Calculated properties

Measurements on unstrained CdS (greenockite, P63mc) find a band gap of 2.4 eV. wurtzite cadmium(II) sulfide (P6$_{3}$mc, hexagonal) (+1% uniaxial strain along [1-100], other dimensions held) was studied in DD-r2SCANH, where its calculated E$_{gap}$ equals 2.5 eV. Within SCAN, LiP$_{3}$O$_{8}$ (C2/m, monoclinic) is found to have a hole conductivity effective mass (directional harmonic mean) of 1.729 m₀. AlTaHf (P6$_{3}$/mmc, hexagonal) was studied in rVV10, where its N(E) within ~0.2 eV of E$_{F}$ equals 0.387 states/eV per atom. Within GAM, C$_{6}$Cl$_{4}$O$_{2}$ (P2$_{1}$/c, monoclinic) (+1.5% biaxial strain in the (001) plane, other dimensions held) is found to have a hole conductivity effective mass (directional harmonic mean) of 3.113 m₀. Within rev-vdW-DF2, TiPt2Al (P4/mmm) is found to have a volume per atom of 15 A^3/atom. Zn$_{2}$SnCaO$_{4}$ (P2/m, monoclinic) was studied in DFT (r2SCAN), where its crystallographic density D$_{x}$ equals 5.957 g/cm3, its average nearest-neighbor distance equals 2.214 Å, its a-axis lattice constant equals 5.606 Å, its lattice parameter b equals 3.283 Å, its cell length c equals 5.641 Å and its lattice angle β of the conventional cell equals 108.3 degrees. Co$_{2}$NiTi (P4/mmm, tetragonal) was studied in DFT (r2SCAN) (remark: doubtful), where its net spin moment equals 0.5 μB/atom. TaW3Mo4Ru4Pt4 (Immm) (-4.5% biaxial strain in the (001) plane, other dimensions held) was studied in DFT-PBEsol, where its calculated E$_{gap}$ equals 0.0 eV. Within DFT (r2SCAN), V9O17 (P-1) (+1.5% biaxial strain in the (001) plane) is found to have a net spin moment of 0.4 μB/atom. Within DFT-PBEsol, InLiNaSbS$_{4}$ (P2/m, monoclinic) is found to have a volume per atom of 20 A^3/atom. In the lab, C8H5NiS5 (P21) at ambient pressure shows a volume of 14.36 Å³/atom (293 K, diffraction). Within r2SCAN+D3(BJ), C$_{8}$H$_{5}$NiS$_{5}$ (P2$_{1}$, monoclinic) (at 1.5 GPa) is found to have a volume per atom of 13 A^3/atom. Within DFT-PBEsol, ordered Sn$_{0.75}$Ge$_{0.25}$O$_{2}$ (Immm, orthorhombic) (-2.4% biaxial strain in the (001) plane, other dimensions held) is found to have an optical transition energy (median) of 9.280 eV, a ΔE vs. the undeformed cell of 26.72 meV atom⁻¹ and an average of the two in-plane principal stresses (tension taken as positive) of -15.93 GPa. Cu$_{2}$NiLa (R3m, rhombohedral) was studied in hybrid DFT (HSE06) (remark: doubtful: it includes the strain energy of another functional's geometry), where its heat of formation equals -0.2 eV per atom. Zn$_{3}$P$_{2}$O$_{8}$ (P$\bar{1}$, triclinic) was studied in B3PW91, where its calculated direct band gap equals 5.720 eV. Within SevenNet-l3i5 (machine-learned potential), Ni$_{2}$PtTa (P4/mmm, tetragonal) (remark: without LO-TO splitting) is found to have a maximum zone-center phonon frequency (no LO-TO splitting) of 212 cm-1. ordered In$_{0.75}$Ga$_{0.25}$S (Cm, monoclinic) (+2% biaxial strain in the (100) plane, other dimensions held) was studied in r2SCAN+D3(BJ), where its electron effective mass equals 0.18 m₀. Within hybrid DFT (HSE06), Ni$_{5}$Zn (P$\bar{6}$2m, hexagonal) (remark: doubtful: it includes the strain energy of another functional's geometry) is found to have a total-energy difference E − E_Cmmm of 55.60 meV atom⁻¹. Within DFT-PBEsol, AgK$_{5}$As$_{2}$ (R$\bar{3}$m, rhombohedral) (on the lattice of Rb5AgAs2) is found to have an average nearest-neighbor distance of 3.162 Å and an average distance from the K site to its first coordination shell of 3.781 Å. CdZn4S3Te2 (Imm2) was studied in HLE17, where its electron effective mass equals 0.19 m₀. Within DFT-PBEsol, PdPtSi$_{2}$ (P2$_{1}$/m, monoclinic) (+1.2% biaxial strain in the (010) plane) is found to have a N(E) within ~0.2 eV of E$_{F}$ of 0.251 states/eV per atom, a ΔE vs. the undeformed cell of 2.534 meV atom⁻¹ and an average of the two in-plane principal stresses (tension taken as positive) of 2.362 GPa. ordered Sc$_{0.8}$Ga$_{0.2}$N (I$\bar{4}$m2, tetragonal) (on the lattice of In4GaN5) was studied in DFT-PBEsol, where its elastic constant C$_{33}$ equals 165.2 GPa, its elastic constant C$_{44}$ equals 66.56 GPa, its Poisson's ratio (Voigt–Reuss–Hill average) equals 0.308, its longitudinal wave velocity of the polycrystalline aggregate equals 7.086 km/s, its aggregate shear-wave velocity V$_{S}$ equals 3.732 km/s and its elastic-constant Debye temperature T$_{D}$ equals 508.2 K. Within hybrid DFT (HSE06), Cu$_{2}$Ti (Cmcm, orthorhombic) is found to have a volume per atom of 13 A^3/atom. Zn$_{4}$HgSeTe$_{4}$ (Cm, monoclinic) (at 4.5 GPa) was studied in DFT (r2SCAN), where its calculated direct band gap equals 1.183 eV. Within MS-PBEl, Y$_{4}$N$_{3}$ (R$\bar{3}$m, rhombohedral) (at 4 GPa) is found to have a N(E) within ~0.2 eV of E$_{F}$ of 0.217 states/eV per atom.